First-principles data

tetragonal MgAg2TiSe4 [I-4, No. 82], shear strain of +0.75% between the [110] and [001] directions
functional: GGA-PBEsol
lowest optical-branch frequency at the BZ center (negative for an imaginary mode): 22.76 1/cm
average high-frequency dielectric constant: 8.849
orientationally averaged refractive index in the long-wavelength limit: 2.975

hexagonal BaPt3Ag2 [P6/mmm, No. 191]
functional: HSE
lowest optical-branch frequency at the BZ center (negative for an imaginary mode): 18.45 1/cm

cubic TiIrP [F-43m, No. 216], under 2 GPa pressure
functional: vdW-DF-cx
V/N: 15.8 A^3/atom

β-silyl rubidium
functional: r²SCAN
electron effective mass m*: 0.70 m0

tetragonal RuAl (ruthenium monoaluminide) [I41/amd, No. 141]
functional: HSE
theoretical E_gap: 0.00 eV
experiment: RuAl (Pm-3m): band gap = 0 eV (metallic, no gap)

monoclinic La2HfZn3In6 [C2/m, No. 12]
functional: r²SCAN
mean bond length at the Hf site for 12-fold coordination: 3.122 Å
mean bond length at the La site for 12-fold coordination: 3.255 Å

In2Ga2P3As [R3m]
functional: HSE12s
theoretical E_gap: 1.38 eV

NiTe [Cmcm]
functional: LDA
theoretical E_gap: 0.00 eV

WO2Cl2 [Pmc21]
functional: HSE06+BSE
binding energy of the lowest zero-momentum exciton: 0.979 eV
lowest optically allowed excitonic transition energy: 2.640 eV

trigonal Hf2ZrSe2Te4 [P3m1, No. 156]
functional: r2SCAN+D3(BJ)
DOS near EF (about ±0.2 eV): 0.150 states/eV per atom

trigonal AgC2N3 [P3121], +2.25% shear strain between [0001] and [11-20]
functional: HSE06+BSE
binding energy of the lowest zero-momentum exciton: 0.634 eV
lowest optically allowed excitonic transition energy: 3.877 eV
real part of the complex refractive index at 589 nm with excitonic effects: 2.106

LiIO3 [Pmn21]
functional: DSH
strong-absorption onset (α = 10 μm⁻¹): 5.683 eV
optical reflectivity at a wavelength of 589 nm: 9.487 %
index of refraction at 589 nm: 1.890
extinction coefficient at 589 nm: 0.000
index of refraction at 193 nm: 2.539
extinction coefficient at 193 nm: 0.636
experiment: LiIO3 (P63): refractive index = 1.86 (single crystal)

MgLu2TiO6 [R-3]
functional: r²SCAN
theoretical smallest direct gap: 3.849 eV

orthorhombic Sr2Al3Ge [Pmm2, No. 25]
functional: PET-OMat-S (machine-learned potential)
formation energy: -0.36 eV atom⁻¹

tetragonal K2SCl4 [I4/mmm, No. 139]
functional: HSE
theoretical E_gap: 3.60 eV

orthorhombic Ti2TaC3 [Immm, No. 71]
functional: r²SCAN
formation energy: -1.01 eV atom⁻¹

orthorhombic AlNbO4 (aluminium niobate) [Cmmm, No. 65]
functional: SCAN+rVV10
theoretical E_gap: 1.83 eV

D022 niobium trialuminide [I4/mmm, No. 139], uniaxially strained by -0.5% along [100]
functional: HSE
DOS near EF (about ±0.2 eV): 0.117 states/eV per atom
elastic strain energy: 0.279 meV per atom
uniaxial stress (tension positive): -1.148 GPa

tetragonal Ga2Se2Te [I41md, No. 109], biaxially strained by -1.5% in the (110) plane
functional: r2SCANh
V/N: 28.5 A^3/atom
experiment: unstrained Ga2Se2Te (I41md): volume = 28.26 Å³/atom (diffraction)

orthorhombic Si2GeSn [Fmm2, No. 42], uniaxially strained by +1.5% along [001]
functional: HSE
remark: doubtful: the k-mesh, or the interpolation on it, may be too coarse
elastic strain energy: 2.138 meV per atom
uniaxial stress (tension positive): 1.915 GPa

rhombohedral WTe2 (tungsten telluride) [R3m, No. 160], biaxially strained by +3% in the (0001) plane
functional: rev-vdW-DF2
V/N: 26.8 A^3/atom

trigonal In2GaSb3 [P3m1, No. 156]
functional: GGA-PBEsol
GH: 21.69 GPa
Young's modulus (Voigt–Reuss–Hill average): 55.99 GPa
elastic stiffness coefficient c11: 76.57 GPa
elastic stiffness coefficient c12: 30.30 GPa
elastic stiffness coefficient c13: 26.48 GPa
elastic stiffness coefficient c33: 81.46 GPa

paramontroseite vanadium(IV) oxide, (010) biaxial strain, ε∥ = +2.4%, ε⊥ = 0
functional: r²SCAN
DOS near EF (about ±0.4 eV): 0.429 states/eV per atom
spin polarisation near the Fermi level: 99.97 %
largest atomic spin magnetic moment: 0.943 μ_B
elastic strain energy: 7.176 meV per atom
mean in-plane stress σ∥ (positive = tensile): 4.580 GPa

monoclinic K3Sc3Se2STe3 [Cm, No. 8]
functional: LDA
mh* (harmonic average over directions): 0.286 m0
mixing enthalpy with respect to R3m KScSeTe and R3m KScSTe: 0.893 meV per atom